Computed values

Q: What does DFT (PBE) give for cubic SrMg (Pm-3m) (in the SrHg lattice) (remark: without LO-TO splitting)?
A: The top zone-centre optical mode is 194 cm-1.

Task: estimate the PET-MAD-S 1.6 (machine-learned potential) result for orthorhombic Pd3Ag3Sn2 (Pmm2) (remark: without LO-TO splitting).
Answer: top zone-centre optical mode 177 cm-1

Task: estimate the DFT (PBE) result for chalcopyrite MgSiN2 (I-42d) (+3% uniaxial strain along [110]) (remark: without LO-TO splitting).
Answer: top zone-centre optical mode 849 cm-1
Experiment gives unstrained MgSiN2 (wurtzite-derived orthorhombic, Pna21) a highest zone-centre phonon of 1026 cm⁻¹ (powder, Raman).

Q: What does PET-MAD-S 1.6+D3(BJ) (machine-learned potential) give for a sheet of ZrSe2 (+3% uniaxial strain in its plane, at right angles to a shortest lattice vector) (remark: without LO-TO splitting)?
A: The top zone-centre optical mode is 250 cm-1.

Task: estimate the PBE+D3(BJ) result for rhombohedral PbSnPSb (R3m) (remark: without LO-TO splitting).
Answer: top zone-centre optical mode 348 cm-1

Q: What does PET-MAD-S 1.6 (machine-learned potential) give for a two-dimensional (2D) nanosheet of CaPb3I8 (+3% equibiaxial in-plane strain) (remark: without LO-TO splitting)?
A: The top zone-centre optical mode is 162 cm-1.

Task: estimate the DFT (PBE) result for monoclinic Cu2GeO2 (C2/c) (remark: without LO-TO splitting).
Answer: top zone-centre optical mode 564 cm-1

Task: estimate the rev-vdW-DF2 result for B1 barium selenide (+0.8% (001) biaxial strain) (remark: without LO-TO splitting).
Answer: top zone-centre optical mode 112 cm-1
In the lab, unstrained BaSe (Fm-3m) shows a highest zone-centre phonon of 100 cm⁻¹ (infrared reflection TO mode).